Compound	Space group	System	Method	Remark	Result	experimental value
cubic Laves phase Rh2La	-	-	GGA-PBEsol	-	bulk resistivity at room temperature 28.3 μΩ cm	-
Sr2ZnN2	I4/mmm	at the lattice parameters of Ca2ZnN2	GLLB-SC	-	hole effective mass (harmonic mean over directions) 0.629 m_0	-
VWCO	R3m	-	LAK	-	volume per atom 10.5 Å³/atom	-
AgCuSb2	P-3m1	-	GGA-PBEsol	-	near-Fermi-level density of states (DOS, window half-width ≈ 0.2 eV) 0.427 states/eV per atom; average band velocity magnitude at E_F 7.690 10⁵ m/s; isotropically averaged Drude plasma energy 7.093 eV; Drude plasma frequency for light polarized in the basal plane 7.328 eV; Drude plasma energy ħω_p along the c axis 6.600 eV; directionally averaged resistivity–mean free path product 9.846 10⁻¹⁶ Ω m²	-
sodium telluride	Fm-3m	-1% [001] uniaxial strain	GGA-PBEsol	-	G_VRH 11.36 GPa; Young's modulus E in the Hill approximation 28.78 GPa; strain energy 0.263 meV per atom; tension-positive uniaxial stress -0.266 GPa; Poisson's ratio (Voigt–Reuss–Hill average) 0.266	-
Sc2InN3	P-3m1	-	GGA-PBEsol	-	B_0 202 GPa	-
L21 MgNi2Sn	-	-	LDA	-	ΔE_f -0.33 eV/atom	-
TaNb2CN2	P-6m2	-	GGA-PBEsol	doubtful	Drude plasma energy ħω_p along the c axis 1.887 eV; ρλ along the c-axis 41.52 10⁻¹⁶ Ω m²	-
rock-salt MgS	Fm-3m	at 5 GPa	PET-OMAD-S (machine-learned potential)	-	volume per atom 16.4 Å³/atom	MgS (Fm-3m) at ambient pressure: volume 17.61 Å³/atom (diffraction)
LiI	Fm-3m	+2% uniaxial strain along [001], other dimensions held	PBE+SOC	-	strain energy 1.046 meV per atom; tension-positive uniaxial stress 0.583 GPa	-
LuNi2 Laves phase	Fd-3m	-	MACE-MPA-0 (machine-learned potential)	-	volume per atom 14.8 Å³/atom	volume 14.69 Å³/atom (diffraction)
rock-salt lanthanum monotelluride	Fm-3m	(111) plane strained biaxially by -4.5%, remaining dimensions unchanged	GGA-PBEsol	-	near-Fermi-level density of states (DOS, window half-width ≈ 0.2 eV) 0.592 states/eV per atom; average band velocity magnitude at E_F 7.127 10⁵ m/s; isotropically averaged Drude plasma energy 5.353 eV; Drude plasma frequency for light polarized in the basal plane 5.340 eV; Drude plasma energy ħω_p along the c axis 5.377 eV; directionally averaged resistivity–mean free path product 13.38 10⁻¹⁶ Ω m²	-
GaBPSb	P3m1	P = 3 GPa	r²SCAN	-	computed electronic band gap 0.85 eV	-
Ir2CS	P63/mmc	-	PET-OMat-S (machine-learned potential)	-	volume per atom 13.2 Å³/atom	-
wurtzite GaN	P63mc	-2% uniaxial strain along [0001]	GFN1-xTB (tight binding)	-	strain energy 3.010 meV per atom; tension-positive uniaxial stress -3.725 GPa	-
TaAl2	I4/mmm	-	GGA-PBE	-	near-Fermi-level density of states (DOS, window half-width ≈ 0.2 eV) 0.640 states/eV per atom; average band velocity magnitude at E_F 5.125 10⁵ m/s	-